| compound | space group | case | measured | method | remark | result |
|---|---|---|---|---|---|---|
| ZrNbSi2 | Pmc21 | - | - | r2SCAN meta-GGA | - | mass density 6.07 g/cm^3; E_hull (compound itself excluded from the hull) 97 meV per atom; energy of cohesion 6.13 eV/atom; D(E_F) 0.45 per eV per atom |
| YZrNi2Si2 | P-6m2, no. 187 | - | - | phonons alone in r2SCAN, at 300 K | - | mean free path of conduction electrons at 300 K with the r2SCAN meta-GGA 7.8 nm |
| Ca11La3Sm2O14 | P4mm, no. 99 | - | - | r2SCAN0 | - | formation energy -2.94 eV/atom |
| CdSn2As2 | R-3m, no. 166 | - | - | r2SCAN+rVV10 | - | formation energy -0.10 eV/atom |
| Fe7Al | Im-3m | (211) surface | - | r2SCAN meta-GGA | - | surface energy σ 2.56 J m-2 |
| LiAsF6(11-26) surface | R-3, no. 148 | - | - | r2SCAN meta-GGA | - | surface energy σ 0.22 J m-2 |
| B5C2N5 | P3m1, no. 156 | compare: mixture | - | LDA against the same mixture relaxed again | - | energy above the competing phase assemblage in the local-density approximation 18 meV per atom |
| Sr2Bi3RuO12 | P-1 | - | - | r2SCAN meta-GGA | - | bulk elastic modulus 114 GPa |
| NbNiC | Pmma, no. 51 | double counting: fixed, bands: pbesol, kelvin: 600 | - | PBEsol+DMFT at 600 K with a fixed double counting, paramagnetic | - | gap in the paramagnetic DMFT spectral function 0.0 eV; m*/m_DFT from DMFT 1.81; DMFT electronic specific heat coefficient per formula unit 8.0 mJ/(mol K²); maximum single-axis long-lived local moment of the paramagnetic phase from DMFT 0.35 μB; largest single-axis instantaneous local moment from dynamical mean-field theory 1.67 μB |
| Hf2FeAl3 | P4332 | - | - | r2SCAN meta-GGA | - | volume per atom 16.3 Å³/atom |
| Li2BiIO5 | P4mm, no. 99 | - | - | r2SCAN meta-GGA | - | calculated bandgap 2.14 eV |
| Zr6AlGe | Cm | - | - | PET-OMat, harmonic, on a structure that the potential relaxed and DFT didn't | - | MLIP-predicted lowest ω_opt(Γ) (< 0 if imaginary) 12 cm^-1; highest zone-centre mode wavenumber from an ML force field neglecting LO/TO splitting 373 cm^-1; MLIP-predicted frequency of the softest cell-doubling mode (negative for an unstable mode) 6 cm^-1; most negative phonon frequency (MLIP, 0 if no imaginary modes) 0 cm^-1; highest phonon frequency from a machine-learned interatomic potential 373 cm^-1; average phonon frequency from a machine-learning interatomic potential 154 cm^-1 |
| Ni9Te2S4 | P321, no. 150 | - | - | r2SCAN meta-GGA | - | shear modulus of elasticity 52 GPa; E-modulus 136 GPa |
| HfTi4N | C2/c, no. 15 | - | - | r2SCAN meta-GGA | - | mass density 6.72 g/cm^3; E_hull (compound itself excluded from the hull) 50 meV per atom; energy of cohesion 5.68 eV/atom; D(E_F) 0.60 per eV per atom |
| BiInO2 | P6_3/mmc, no. 194 | - | - | G0W0 from HSE06 with spin-orbit coupling | - | signed inversion gap at the G0W0 level (negative when bands are inverted) 0.59 eV; classification margin from one-shot GW 0.59 eV; lasting inversion energy from one-shot GW 0.59 eV |
| TiRuIrO6 | P4_2nm, no. 102 | - | - | r2SCAN+U | - | volume per atom 10.6 Å³/atom |
| alpha-LiAlH4 | P21/c | - | - | HSE06 hybrid DFT | - | calculated E_g (direct) 6.05 eV |
| Mn3Ni8Al5(1 1 0) surface | Pm-3m, no. 221 | - | - | r2SCAN meta-GGA | - | surface energy σ 1.84 J m-2 |
| MgMo2Se7 | P1, no. 1 | - | - | r2SCAN+rVV10 | - | mass density 5.56 g/cm^3; E_hull (compound itself excluded from the hull) 46 meV per atom; energy of cohesion 3.98 eV/atom |
| LaFe4Si2 | R-3m | - | - | r2SCAN meta-GGA | - | volume per atom 15.8 Å³/atom |
| Rb4Ti2NH2OF15 | P1 | - | - | r2SCAN meta-GGA | - | calculated bandgap 2.99 eV |
| IrMoO5 | Cmc2_1, no. 36 | - | - | r2SCAN+rVV10 | - | volume per atom 11.4 Å³/atom |
| CaRu2O6 | P-31m | - | - | HSE06 fit to orders, Monte Carlo | classical, and 304 K with the quantum factor | Néel temperature from HSE06 energy mapping 182 K |
| Mo3B7O13Br | F-43c, no. 219 | - | - | a learned potential, on a structure that the potential relaxed and DFT didn't | - | volume of the MLFF-optimized structure without DFT optimization 9.82 Å³/atom; E_f (MLIP energy and geometry, not DFT-relaxed) -2.111 eV/atom; MLIP energy above competing phases (MLIP-relaxed structure, no DFT relaxation) 211 meV per atom |
| NbNF2 | Pbca, no. 61 | - | - | r2SCAN+rVV10 | - | formation energy -2.47 eV/atom |
| Zn2SbN3 | Imm2, no. 44 | - | Zn2SbN3 (alloy, P63mc): band gap = 1.55 eV (film, 4.25 K, near-band-edge photoluminescence) | HSE06 hybrid DFT | - | calculated E_g (direct) 0.99 eV |
| β-PdBi2 | - | - | - | r2SCAN meta-GGA | - | formation energy -0.15 eV/atom |
| MnRh3Al4 | Im-3m, no. 229 | double counting: fixed, bands: r2scan, kelvin: 600 | - | r2SCAN+DMFT at 600 K with a fixed double counting, paramagnetic | - | gap in the paramagnetic DMFT spectral function 0.0 eV; maximum single-axis long-lived local moment of the paramagnetic phase from DMFT 1.09 μB; largest single-axis instantaneous local moment from dynamical mean-field theory 2.08 μB |
| Co13Pt3 | Pmm2, no. 25 | - | - | r2SCAN meta-GGA | - | volume per atom 11.7 Å³/atom |
| Y2Hf2SnN6 | C2/m | - | - | the learned potential PET-MAD, at its own relaxed structure and not DFT's | - | volume after relaxation with a machine learning potential 13.82 Å³/atom; MLIP formation energy (MLIP-relaxed structures) -1.446 eV/atom; ML-potential decomposition energy (negative if stable, all structures relaxed with the same potential) 79 meV per atom |
| Lu2MoO5 | C2/m, no. 12 | - | - | r2SCAN meta-GGA | - | formation energy -3.16 eV/atom |
| D019 Fe3Ge | P6_3/mmc, no. 194 | - | volume = 12.21 Å³/atom (diffraction) | r2SCAN meta-GGA | - | volume per atom 12.3 Å³/atom |